Simulation summary

- ZnSiAsP (Cc): HSE06 hybrid DFT calculated electronic band gap 1.81 eV
- Ni<sub>4</sub>Nb<sub>4</sub>Si<sub>7</sub> (No. 139), (101) slab, NSP calculation: r2SCAN meta-GGA surface formation energy 2.09 J m⁻²
- CuRb<sub>5</sub>O<sub>2</sub>S (No. 123): HSE06 hybrid DFT calculated direct gap E<sub>g</sub>^dir 2.38 eV
- Cd2SiS4 (I-42m): r2SCAN+rVV10 LTC in the direction of easiest heat flow at room temperature from the phonon Boltzmann equation at the r2SCAN level 4.80 W/(m K)
- Ni<sub>3</sub>Sr<sub>2</sub>Ge<sub>5</sub> (No. 72): r2SCAN meta-GGA formation energy from the elements -0.47 eV/atom
- SnGe<sub>4</sub>O<sub>9</sub> (No. 5): HSE06 hybrid DFT calculated direct gap E<sub>g</sub>^dir 4.79 eV, calculated E<sub>gap</sub> with SO coupling 4.63 eV
- cubic cadmium peroxide (No. 205): r2SCAN meta-GGA calculated density 6.39 g/cc, cohesive energy 2.92 eV/atom
- Ga3O3(AsO4) (R3m), (02-21) surface: r2SCAN+rVV10 (remark: may be polar) surface formation energy 1.49 J m⁻²
- Pt<sub>4</sub>Si (No. 129): r2SCAN meta-GGA formation energy from the elements -0.48 eV/atom
- AlCdAgTe<sub>3</sub> (No. 9): r2SCANh, of the electrons alone, at long wavelengths optical birefringence 0.029, refr. index 2.681
- GdGaO3 (Pnma): r2SCAN meta-GGA (remark: without LO-TO splitting) maximum zone-center phonon frequency (no LO-TO splitting) 672 cm-1
- Al<sub>2</sub>GeSe (No. 122), (211) slab: r2SCAN meta-GGA surface formation energy 0.80 J m⁻²
- La<sub>2</sub>AsI<sub>2</sub> (No. 164): r2SCAN+rVV10, harmonic ω<sub>min</sub> at cell-doubling q-points (r2SCAN, negative if imaginary) 13 cm-1, highest zone-centre mode frequency from r²SCAN, neglecting LO–TO splitting 184 cm-1, r2SCAN frequency of the lowest optical mode at Γ (negative values denote imaginary frequencies) 56 cm-1, average phonon frequency (r2SCAN) 104 cm-1, r2SCAN ZPE 19.3 meV/atom, ω<sub>upper</sub>/ω<sub>lower</sub> of the lowest phonon gap (r2SCAN, 1 if none) 1
- Pd<sub>2</sub>Ca<sub>3</sub> (No. 139): r2SCAN+rVV10 cell volume per atom 25.2 A^3/atom
- SrBiO3 (P21/c): r2SCAN meta-GGA BTE-calculated LTC along the a axis at room temperature using r2SCAN 1.94 W/(m K), r2SCAN lattice thermal conductivity κ<sub>L</sub> in the b direction at room temperature from the phonon Boltzmann equation 1.82 W/(m K), lattice contribution to the c-axis thermal conductivity at room temperature from Boltzmann transport theory at the r2SCAN level 1.91 W/(m K), mean free path above which phonons carry half of the heat at room temperature (Boltzmann transport, r²SCAN) 17.2 nm, average lattice thermal conductivity κ<sub>L</sub> at room temperature without isotope scattering (Boltzmann transport equation, r2SCAN) 1.90 W/(m K), four-phonon contribution to the total scattering rate of heat-carrying phonons at room temperature (BTE, r2SCAN) 16.5 %
- CuAlTe2 (I-42d), temperature: 300, carriers: electrons, doping: 19: r2SCAN meta-GGA Fröhlich scattering fraction for electrons in the impurity-free crystal at room temperature 90 %, inverse electron lifetime due to polar phonons in the impurity-free crystal at room temperature 8.8 per ps, electron DP constant 5.4 eV, ion-clamped dielectric constant passed to AMSET 8.6, static dielectric constant ε<sub>s</sub> (AMSET input) 10.1, ħω_po 35 meV
- InPu (No. 123): r2SCAN meta-GGA cell volume per atom 26.0 A^3/atom
- MgP2 (C2/m): r2SCAN+rVV10 bulk modulus B 48 GPa
- Rh<sub>3</sub>S<sub>8</sub> (No. 148): r2SCAN meta-GGA net magnetization 0.00 μ_B/atom
- Ti4V3 (R-3m), start: r²SCAN: G₀W₀@r2SCAN excited-electron lifetime at 2 eV from one-shot GW 4.0 fs, G0W0 electron inelastic mean free path at 2 eV 1.1 nm, τ<sub>h</sub> at 2 eV (G₀W₀) 2.1 fs, hot-hole inelastic mean free path λ<sub>h</sub> at 2 eV from one-shot GW 0.6 nm, G0W0 electron inelastic mean free path at 5 eV 0.5 nm
- Rh<sub>2</sub>Si (No. 62): r2SCAN meta-GGA cell volume per atom 13.1 A^3/atom
- Mn<sub>2</sub>Ho<sub>2</sub>C<sub>3</sub> (No. 12): r2SCAN meta-GGA formation energy from the elements -0.38 eV/atom
- Pd25Ge9 (P-3): r2SCAN+rVV10 bulk modulus B 180 GPa
- Zr<sub>4</sub>SrTe<sub>8</sub> (No. 12), wavelength: 555, thickness: 200: PBEsol, for the best-conducting or the mean polarisation (remark: above a zero of ε1 at 1.79 eV that is too damped to count) lowest plasmon resonance energy (max-conductivity or avg. polarization) 15.38 eV
- titanium aluminium carbide 312 (No. 194): phonons alone in r2SCAN, at 300 K electron MFP at room temperature 12.2 nm, phonon-limited electrical resistivity at room temperature 16.91 micro-ohm cm [expt.: resistivity = 40 μΩ cm (hexagonal 312 MAX phase, ceramic, 300 K, literature transport measurement)]
- quartz-type boron orthophosphate: Boltzmann equation in r2SCAN off-diagonal fraction κ<sub>OD</sub>/κ<sub>L</sub> at room temperature (BTE, r2SCAN) 3.70 %, κ<sub>L</sub>,max/κ<sub>L</sub>,min at room temperature (r2SCAN, BTE) 2.18, smallest eigenvalue of the κ<sub>L</sub> tensor at room temperature (r2SCAN-BTE) 9.96 W/(m K), r2SCAN BTE mode-averaged phonon linewidth normalized by frequency at room temperature 1.08 %, r2SCAN direction-averaged lattice thermal conductivity κ<sub>L</sub> at room temperature 13.86 W/(m K)
- SmMnSbO (P4/nmm): Boltzmann equation in r2SCAN (remark: without scattering by spins) κ<sub>L</sub>,max/κ<sub>L</sub>,min at room temperature (r2SCAN, BTE) 2.53, smallest eigenvalue of the κ<sub>L</sub> tensor at room temperature (r2SCAN-BTE) 2.90 W/(m K), r2SCAN direction-averaged lattice thermal conductivity κ<sub>L</sub> at room temperature 5.85 W/(m K)
- ZrBiO<sub>4</sub> (No. 2): DD-RSH-CAM with spin-orbit coupling calculated electronic band gap 2.94 eV
- AlTi<sub>3</sub>C<sub>4</sub> (No. 221): r2SCAN, from the Fermi surface mean plasma frequency 4.58 eV
- GaLiTeS (No. 24): Boltzmann equation in r2SCAN+rVV10 off-diagonal fraction κ<sub>OD</sub>/κ<sub>L</sub> at room temperature (BTE, r2SCAN) 1.82 %, κ<sub>L</sub>,max/κ<sub>L</sub>,min at room temperature (r2SCAN, BTE) 1.21, smallest eigenvalue of the κ<sub>L</sub> tensor at room temperature (r2SCAN-BTE) 4.71 W/(m K), r2SCAN BTE mode-averaged phonon linewidth normalized by frequency at room temperature 1.43 %, average κ<sub>L</sub> at room temperature (BTE, r2SCAN) 5.18 W/(m K)
- GaCuSiSe<sub>4</sub> (No. 82): strained cells' stresses (r2SCAN) P-wave modulus M as provided to AMSET 82 GPa
- GaLa<sub>3</sub>O<sub>6</sub> (No. 36): r2SCANh, of the electrons alone, at long wavelengths optical birefringence 0.022, refr. index 1.960